DFT results

double perovskite Ba2MnWO6 (space group Fm-3m) | r²SCAN+U | largest local moment 4.24 Bohr magnetons | saturation magnetic polarisation J_s 0.00 T | energy of the lowest non-ferromagnetic order relative to the ferromagnetic state -8 meV per magnetic atom; vs measured: ordered moment = 4.5 μB (cubic double perovskite, for Mn, 2 K, neutron powder diffraction)
Fe-Ga-Sn compound FeGa₂Sn (space group No. 123) | r2SCAN | largest local moment 2.52 Bohr magnetons | saturation magnetic polarisation J_s 0.00 T | magnitude of the spin polarisation of the Fermi-level density of states 0.00 % | energy of the lowest non-ferromagnetic order relative to the ferromagnetic state -41 meV per magnetic atom
iron titanium oxide (FeTi₂O₆) (space group No. 136) | r²SCAN+U | largest local moment 3.39 Bohr magnetons | saturation magnetic polarisation J_s 0.00 T | energy of the lowest non-ferromagnetic order relative to the ferromagnetic state -6 meV per magnetic atom
V-In-Sn compound V₉InSn₂ (space group No. 63) | r2SCAN | largest local moment 1.04 Bohr magnetons | saturation magnetic polarisation J_s 0.00 T | magnitude of the spin polarisation of the Fermi-level density of states 0.00 % | energy of the lowest non-ferromagnetic order relative to the ferromagnetic state -110 meV per magnetic atom
silver zirconium niobium sulfide (Ag₃ZrNbS₅) (space group No. 8) | r²SCAN+rVV10 (remark: the magnetic order is undecided) | largest local moment 0.12 Bohr magnetons | saturation magnetic polarisation J_s 0.00 T | magnitude of the spin polarisation of the Fermi-level density of states 0.00 % | energy of the lowest non-ferromagnetic order relative to the ferromagnetic state -3 meV per magnetic atom
Cs₂Na₂Tc₂O₃(PO₄)₂ (space group No. 155) | HSE06 | largest local moment 1.41 Bohr magnetons | saturation magnetic polarisation J_s 0.00 T | energy of the lowest non-ferromagnetic order relative to the ferromagnetic state -322 meV per magnetic atom
niobium telluride (Nb₂Te₅) (space group No. 63) | r²SCAN+rVV10 (remark: the magnetic order is undecided) | largest local moment 0.10 Bohr magnetons | saturation magnetic polarisation J_s 0.00 T | magnitude of the spin polarisation of the Fermi-level density of states 7 % | energy of the lowest non-ferromagnetic order relative to the ferromagnetic state 2 meV per magnetic atom
NiAl₂O₃(O₂) (space group No. 15) | r²SCAN+U | largest local moment 1.68 Bohr magnetons | saturation magnetic polarisation J_s 0.00 T | energy of the lowest non-ferromagnetic order relative to the ferromagnetic state -10 meV per magnetic atom
Nb₂SeS₂ (space group No. 20) | r²SCAN+rVV10 | largest local moment 1.10 Bohr magnetons | saturation magnetic polarisation J_s 0.00 T | energy of the lowest non-ferromagnetic order relative to the ferromagnetic state -18 meV per magnetic atom
gadolinium zirconium oxide (GdZrO₄) (space group No. 1) | r2SCAN (remark: the magnetic order is undecided) | largest local moment 6.88 Bohr magnetons | saturation magnetic polarisation J_s 0.19 T | energy of the lowest non-ferromagnetic order relative to the ferromagnetic state -3 meV per magnetic atom
BaCrRuH6 (space group Cc) | r2SCAN | largest local moment 2.75 Bohr magnetons
NiGeO₃ (space group No. 148) | r²SCAN+U | largest local moment 1.70 Bohr magnetons | saturation magnetic polarisation J_s 0.00 T | energy of the lowest non-ferromagnetic order relative to the ferromagnetic state -3 meV per magnetic atom
cobalt nickel phosphide (CoNi₂P) (space group No. 82) | r²SCAN+rVV10 (remark: the magnetic order is undecided) | largest local moment 0.89 Bohr magnetons | saturation magnetic polarisation J_s 0.00 T | magnitude of the spin polarisation of the Fermi-level density of states 0.00 % | energy of the lowest non-ferromagnetic order relative to the ferromagnetic state -3 meV per magnetic atom
V2MoO7 (space group P21) | r²SCAN+U+rVV10 (remark: the magnetic order is undecided) | largest local moment 0.85 Bohr magnetons | saturation magnetic polarisation J_s 0.17 T | energy of the lowest non-ferromagnetic order relative to the ferromagnetic state 0.0 meV per magnetic atom
KV6Se8 (space group P1) | r²SCAN+rVV10 | largest local moment 2.00 Bohr magnetons | saturation magnetic polarisation J_s 0.00 T | energy of the lowest non-ferromagnetic order relative to the ferromagnetic state -114 meV per magnetic atom
lanthanum bismuth iron oxide (LaBiFe₂O₆) (space group No. 146) | r2SCAN | largest local moment 3.79 Bohr magnetons | saturation magnetic polarisation J_s 0.00 T | energy of the lowest non-ferromagnetic order relative to the ferromagnetic state -308 meV per magnetic atom
scandium vanadium oxide (Sc₂V₂O₇) (space group No. 227) | r2SCAN | largest local moment 0.80 Bohr magnetons | saturation magnetic polarisation J_s 0.21 T | energy of the lowest non-ferromagnetic order relative to the ferromagnetic state 8 meV per magnetic atom
strontium tin carbide (Sr₂SnC₃) (space group No. 2) | r²SCAN+rVV10 (remark: the magnetic order is undecided) | largest local moment 0.06 Bohr magnetons | saturation magnetic polarisation J_s 0.02 T | magnitude of the spin polarisation of the Fermi-level density of states 2 %
SrScO2 (space group C2/c) | r2SCAN (remark: the magnetic order is undecided) | largest local moment 0.10 Bohr magnetons | saturation magnetic polarisation J_s 0.00 T | magnitude of the spin polarisation of the Fermi-level density of states 16 %
Hf-V-Zn compound HfVZn₂ (space group No. 44) | r2SCAN | largest local moment 2.40 Bohr magnetons | saturation magnetic polarisation J_s 0.00 T | magnitude of the spin polarisation of the Fermi-level density of states 1 % | energy of the lowest non-ferromagnetic order relative to the ferromagnetic state -72 meV per magnetic atom
bismuth nickel oxide (BiNi₃O₆) (space group No. 5) | r²SCAN+U+rVV10 | largest local moment 1.67 Bohr magnetons | saturation magnetic polarisation J_s 0.10 T | energy of the lowest non-ferromagnetic order relative to the ferromagnetic state -25 meV per magnetic atom
SrHf2CoP4 (space group P21/m) | r2SCAN | largest local moment 1.04 Bohr magnetons | saturation magnetic polarisation J_s 0.00 T | magnitude of the spin polarisation of the Fermi-level density of states 0.00 % | energy of the lowest non-ferromagnetic order relative to the ferromagnetic state -11 meV per magnetic atom
CoInSn2 (space group Cm) | r2SCAN | largest local moment 0.90 Bohr magnetons | saturation magnetic polarisation J_s 0.00 T | magnitude of the spin polarisation of the Fermi-level density of states 0.00 % | energy of the lowest non-ferromagnetic order relative to the ferromagnetic state -25 meV per magnetic atom
iron sulfide (Fe₄S₃) (space group No. 161) | r²SCAN+rVV10 | largest local moment 2.95 Bohr magnetons | saturation magnetic polarisation J_s 0.00 T | energy of the lowest non-ferromagnetic order relative to the ferromagnetic state -101 meV per magnetic atom